Computed values

Compound; Symmetry; Case; Method; Result; expt.
CrMn3O6 (chromium manganese oxide); R3, rhombohedral; -; PET-OMat-S (machine-learned potential); volume 10.7 Å³/atom; -
WMoTe4; -; sheet; DFT (LDA); computed band gap 1.22 eV; -
TiN (titanium mononitride); Fm-3m, cubic; in the HfN lattice; PET-OMat-S (machine-learned potential); "shear modulus (Hill average) 84.17 GPa; Young's modulus (Hill average) 206.0 GPa; elastic constant C11 181.8 GPa; elastic constant C12 95.37 GPa; elastic constant C44 131.3 GPa; Poisson's ratio (Hill average) 0.224"; "unstrained TiN (Fm-3m): Young's modulus 450 GPa (298 K), Poisson's ratio 0.25; unstrained TiN (cubic, Fm-3m): shear modulus 192 GPa, C11 625 GPa, C12 165 GPa, C44 163 GPa"
ScIrSi3; I4mm; +1.5% uniaxial strain along [110]; DFT (PBE); volume 16.5 Å³/atom; -
LiLaHfTiO6; F-43m, cubic; under 10 GPa pressure; hybrid DFT (HSE06); computed band gap 4.00 eV; -
Ag2GaBC2; P-6m2, hexagonal; -; DFT (PBEsol); computed band gap 0.00 eV; -
Pt-Ni compound Pt5Ni3; Cmm2, orthorhombic; +2% (100) biaxial strain; DFT (PBE); magnetic moment 0.51 μB/atom; -
β-carborundum; -; -; DFT (PBE); volume 10.5 Å³/atom; volume 10.35 Å³/atom (diffraction)
Mg3CdZn2O6 (magnesium cadmium zinc oxide); P3m1, trigonal; -0.5% uniaxial deformation along [11-20]; SevenNet-l3i5 (machine-learned potential); "energy relative to the unstrained cell 0.107 meV/atom; uniaxial stress, positive in tension -0.526 GPa"; -
TiRu; P-6m2; -; PET-MAD-S 1.6 (machine-learned potential); volume 15.0 Å³/atom; TiRu (Pm-3m): volume 14.47 Å³/atom (diffraction)
ordered Hf0.5Ti0.5N; P-3m1, trigonal; -; DFT (r2SCAN); volume 11.0 Å³/atom; -
LaNdH6 (lanthanum neodymium hydride); R-3m, rhombohedral; -; PET-OMat-S (machine-learned potential); "shear modulus (Hill average) 30.71 GPa; Young's modulus (Hill average) 81.52 GPa; elastic constant C11 160.8 GPa; elastic constant C12 49.00 GPa; elastic constant C13 25.84 GPa; elastic constant C33 185.4 GPa"; -